Task: estimate the r2SCAN+U result for orthorhombic TiLa3O6 (space group Cmc21, No. 36).
Answer: atomic volume 16.1 Å³/atom

Q: What does r²SCAN give for tetragonal Co8Ti (space group I4/mmm, No. 139)?
A: The atomic volume is 11.2 Å³/atom.

Task: estimate the r²SCAN result for hexagonal Ga3Mn3Mg4 (space group P63/mmc, No. 194).
Answer: atomic volume 17.4 Å³/atom

Q: What does r2SCAN+rVV10 give for Y2MnBBi (space group P2/c)?
A: The atomic volume is 21.5 Å³/atom.

Task: estimate the r2SCAN+rVV10 result for monoclinic Al2Te2S (space group P21/c, No. 14).
Answer: atomic volume 28.8 Å³/atom

Q: What does r²SCAN give for Nb2O5 (space group Pbam) (no spin)?
A: The atomic volume is 12.3 Å³/atom.
In experiments on Nb2O5 (C2/c), the volume is 11.91 Å³/atom (diffraction).

Task: estimate the r²SCAN result for ScBeAlC2 (space group P3m1).
Answer: atomic volume 10.3 Å³/atom

Q: What does r²SCAN give for orthorhombic Pt2TiSc (space group Cmcm, No. 63)?
A: The atomic volume is 17.2 Å³/atom.